DFT results

[DFT-HSE06] vacancy-ordered double perovskite caesium hexachloroplatinate (Fm3̄m, cubic): theoretical direct band gap = 3.31 eV; vs experiment: optical gap = 2.16 eV (powder)
[DFT-r2SCAN] cobalt thiophosphate (CoPS₃) (C2/m, monoclinic): TDDFT reflectance at 58.4 nm = 15.7 %, TDDFT reflectance at 30.4 nm = 0.29 %, absorption length at 58.4 nm (TDDFT) = 13.2 nm, absorption length at 30.4 nm (TDDFT) = 92.4 nm, ratio of the absorption depth at 30.4 nm to that at 58.4 nm = 7.0
[DFT-HSE06] ZnWO₂Cl₄ (I4̄m2, tetragonal): theoretical band gap = 1.5 eV
[anisotropic Eliashberg theory in PBEsol] Ba₃Au₂ (P4/mbm, tetragonal): anisotropic Eliashberg Tc = 0.0 K
[r2SCAN+rVV10] CaTi₂S₄ (P2/m, monoclinic): D_calc = 3.14 g/cc, ΔE vs. competing phases = 65 meV atom⁻¹, cohesive energy Ec = 5.32 eV per atom, Fermi-level density of states = 0.39 per eV per atom
[DFT-r2SCAN] Li3O(NO2) (Amm2): D_calc = 2.14 g/cc, ΔE vs. competing phases = 192 meV atom⁻¹, cohesive energy Ec = 3.85 eV per atom
[r2SCAN+rVV10] CsCu₂Cl₃ (Cmcm, orthorhombic): D_calc = 4.15 g/cc, ΔE vs. competing phases = 31 meV atom⁻¹, cohesive energy Ec = 3.37 eV per atom
[DFT-r2SCAN] TaNbS₆ (Pm, monoclinic), wavelength: 633, thickness: 10: b* (yellowness/blueness) = -2, CIELAB chroma = 11, planar-surface αs = 62 %, daylight transmittance at a film thickness of 10 nm = 75 %, photon-energy span of the hyperbolic band = 0.87 eV, difference in %R between polarizations (λ = 633 nm) = 23 points
[DFT-r2SCAN] caustic soda (NaOH) (Cm, monoclinic): mean atomic volume = 10 Å^3/atom; vs experiment: NaOH (P21/m): volume = 10.98 Å³/atom (diffraction)
[PBEsol, from the optical spectrum] BaPtSn (P-6m2), wavelength: 532, thickness: 10: Drude plasma frequency = 4.36 eV
[DD-RSH-CAM with spin-orbit coupling] tetragonal perovskite lead titanium oxide: theoretical energy by which the lowest direct gap exceeds the band gap with the DD-RSH-CAM functional = 0.24 eV
[a learned potential, quasi-harmonic to first order, on a structure that the potential relaxed and DFT didn't] Ho₂MoSi₂ (P4/mbm, tetragonal): average linear thermal expansion coefficient at room temperature (machine-learning potential) = 7.9 ppm/K, MLIP-predicted mean CLTE, 300 K to 1000 K = 8.4 ppm/K, Grüneisen parameter γ at room temperature (MLIP) = 1.45, thermal pressure coefficient at room temperature from a machine-learning potential = 2.83 MPa/K, a-axis CTE at room temperature (MLIP) = 7.0 ppm/K, coefficient of thermal expansion in the b direction at room temperature calculated with a machine learning interatomic potential = 7.0 ppm/K
[DFT-r2SCAN] K₂Ti₂Sn₂O₇ (P3̄m1, trigonal): theoretical direct band gap = 2.78 eV
[DFT-PBEsol] LaIr₂Ge₂ (I4/mmm, tetragonal): total magnetic moment per atom = 0.0 μB per atom
[HSE06, of the electrons alone, at long wavelengths] beta-trilithium antimonide: birefringence magnitude = 0.000, index of refraction = 2.980
[DFT-r2SCAN] La2CoMnO6 (C2/m): mean atomic volume = 12 Å^3/atom
[r2SCAN+rVV10 with independent particles and r2SCAN+rVV10's gap] half-Heusler yttrium platinum antimonide: ε∞ (IPA) = 17.65, variation of the optical absorption onset with polarisation = 0.00 eV
[r2SCAN+rVV10 with independent particles and HSE06's gap] rock-salt silver(I) chloride, gap: HSE06, wavelength: 589, thickness: 500: ε∞ (IPA) = 4.38; vs experiment: electronic permittivity = 3.9
[r2SCAN+rVV10] In₄Te₃SeCl₄ (Pm, monoclinic): theoretical band gap = 1.7 eV
[DFT-HSE06] LiAlSeS (Cc, monoclinic): total magnetic moment per atom = 0.0 μB per atom
[DFT-r2SCAN] Cs₃Nb(O₂)₄ (I4̄2m, tetragonal) (remark: without LO-TO splitting): highest Γ-point phonon frequency = 908 cm^-1; vs experiment: highest zone-centre phonon = 835 cm⁻¹ (powder, room-temperature Raman)
[DFT-r2SCAN] mercury(II) orthoborate (Hg₃(BO₃)₂) (R3̄c, rhombohedral): total magnetic moment per atom = 0.0 μB per atom
[r2SCAN+rVV10] arsenopyrite-type RuSbTe (P2₁/c, monoclinic): total magnetic moment per atom = 0.0 μB per atom
[DFT-r2SCAN] LaRhGeSi (Cmcm, orthorhombic): D_calc = 7.09 g/cc, ΔE vs. competing phases = 82 meV atom⁻¹, cohesive energy Ec = 5.40 eV per atom, Fermi-level density of states = 0.47 per eV per atom
[r2SCAN+rVV10] CoSCl (Pmmn, orthorhombic): electron effective mass = 0.55 m₀
[r2SCAN+rVV10] TlGeBrF2 (P21/m): Fröhlich polaron coupling constant αe of conduction-band electrons = 4.35, binding energy of the large electron polaron = 95.8 meV, Fröhlich αh = 4.69, large hole polaron binding energy = 104.5 meV, average energy of the polar LO modes = 21 meV, static relative permittivity εs entering the polaron model = 13.7
[Boltzmann equation in r2SCAN+rVV10] ZrSeS (P3̄m1, trigonal), temperature: 300: directionally averaged lattice thermal conductivity κL at room temperature from the r2SCAN phonon BTE = 8.89 W/m-K, lattice thermal conductivity along the least conductive direction at room temperature (BTE, r2SCAN) = 1.51 W/m-K, κL,max/κL,min (r2SCAN+vdW, 300 K) = 8.3, mode-averaged phonon linewidth normalized by frequency at room temperature in r2SCAN with van der Waals corrections = 3.2 %, proportion of κL due to wave-like phonon tunnelling at room temperature (Boltzmann equation, r2SCAN) = 1 %
[r2SCAN+rVV10] CsSbO₂ (C2/c, monoclinic): D_calc = 5.16 g/cc, cohesive energy Ec = 4.00 eV per atom
[DFT-r2SCAN] LaCu₆P₂ (P4/mmm, tetragonal): bulk modulus K = 114 GPa
[DFT-HSE06] Sn2SiF8 (C2): theoretical band gap = 5.8 eV
[r2SCAN+rVV10] Cs3CdCl5 (I4/mcm): total magnetic moment per atom = 0.0 μB per atom
[DFT-r2SCAN] MnCu2P2 (P-4m2): formation energy from the elements = -0.2 eV per atom